First-principles data

crystal & symmetry & case & functional & remark & calculated band gap E_g [eV] & experimental value \\
\hline
rock-salt AgCl & Fm-3m, #225 & under an applied pressure of 2 GPa & HSE06@PBE & - & 2.35 & AgCl (Fm-3m) at ambient pressure: band gap 3.2 eV (298 K) \\
SrMg2N2 & P-3m1, #164 & - & GW (G0W0@PBEsol) & - & 2.81 & - \\
L12 LaPd3 & - & -3.6% biaxial strain parallel to (001), zero out-of-plane strain & r2SCAN & - & 0.00 & unstrained LaPd3 (Pm-3m): band gap 0 eV (a metal, no gap) \\
Mg3NF3 & Pm-3m, #221 & biaxially strained by -1.2% in the (111) plane & HSE06@PBE & - & 5.34 & - \\
Cs4IBr3 & Im-3m & - & HSE06@PBE & - & 5.27 & - \\
α-MgH2 & - & - & PBE0 & - & 5.51 & - \\
CaF2-type PtGa2 & - & biaxially strained by +1% in the (110) plane & PBEsol & - & 0.00 & unstrained PtGa2 (CaF2 type, Fm-3m): band gap 0 eV (a metal, no gap) \\
YBi2O4Cl & P4/mmm, #123 & - & GW (G0W0@PBE) & - & 2.17 & band gap 2.5 eV (powder, diffuse reflectance) \\
wurtzite ZnS & P63mc & - & HSE06 & - & 3.56 & band gap 3.91 eV (2H, 2 K, gap at Gamma) \\
NaSbN2 & R-3m, #166 & - & SCAN & - & 2.14 & - \\
wurtzite CdSe & P63mc & - & r2SCAN & - & 1.09 & band gap 1.7 eV (hexagonal) \\
KTaO3 & Pm-3m, #221 & under an applied pressure of 5 GPa & HSE06@PBE & - & 3.97 & KTaO3 (perovskite, Pm-3m) at ambient pressure: band gap 3.5 eV \\
NaNCO & R3m, #160 & - & HSEsol & - & 5.89 & - \\
antifluorite K2S & - & +3% uniaxial deformation along [111], cell otherwise fixed & HSE06@PBE & - & 3.26 & - \\
β-Sn & I4_1/amd, #141 & biaxially strained by -1% in the (001) plane & PBE+D3(BJ) & - & 0.00 & unstrained Sn (I41/amd): band gap 0 eV (a metal, no gap) \\
BaAgTeF & P4/nmm & - & HSE06@PBE & - & 2.56 & - \\
zinc-blende BeS & - & ε_[111] = +2.4%, uniaxial & HSE06 & - & 4.08 & unstrained BeS (F-43m): band gap 5.5 eV \\
NaYSe2 & R-3m, #166 & -2.4% biaxial strain parallel to (0001), zero out-of-plane strain & HSE06@PBE & - & 2.53 & - \\
NaLiS & F-43m, #216 & - & LDA & - & 3.18 & - \\
CdZn2S3 & P3m1, #156 & - & GW (G0W0@PBE) & - & 2.51 & - \\
LiGaO2 & I41/amd & - & r2SCAN+rVV10 & - & 4.17 & LiGaO2 (Pna21): band gap 5.6 eV (powder, optical band gap) \\
TiSiC2 & P-4m2, #115 & -3% biaxial strain parallel to (110), zero out-of-plane strain & GW (G0W0@PBE) & - & 0.71 & - \\
HfSnTiN3 & I4mm, #107 & - & r2SCAN & - & 0.00 & - \\
rock-salt PbTe & Fm-3m & at 3 GPa & HSE06 & - & 0.93 & PbTe (Fm-3m) at ambient pressure: band gap 0.3 eV (298 K) \\
half-Heusler YNiSb & - & under an applied pressure of 1 GPa & GW (G0W0@PBE) & - & 0.89 & - \\
CuScO2 & R-3m, #166 & - & GLLB-SC & - & 2.98 & CuScO2 (phase not stated): band gap 3.5 eV \\
B1 CaS & - & biaxially strained by +0.8% in the (111) plane & PBE0@PBE & - & 4.16 & unstrained CaS (Fm-3m): band gap 4.41 eV \\
cubic GaSb & - & biaxially strained by -1% in the (001) plane & PBEsol & doubtful: the gap is so narrow that the bands may be crossed or inverted & 0.06 & unstrained GaSb (zinc blende, F-43m): band gap 0.73 eV (300 K, direct) \\
ordered Zr0.5Hf0.5NbN2 & P-6m2, #187 & - & rev-vdW-DF2 & - & 0.00 & - \\
antifluorite Li2Te & Fm-3m & +2.4% uniaxial strain along [111] & GW (G0W0@PBE) & - & 3.59 & - \\
cubic K3Bi & Fm-3m, #225 & - & GW (G0W0@PBEsol) & - & 0.66 & - \\
TiOs & Pm-3m, #221 & at the lattice parameters of HfOs & revTPSS & - & 0.00 & unstrained TiOs (B2, Pm-3m): band gap 0 eV (a metal, no gap) \\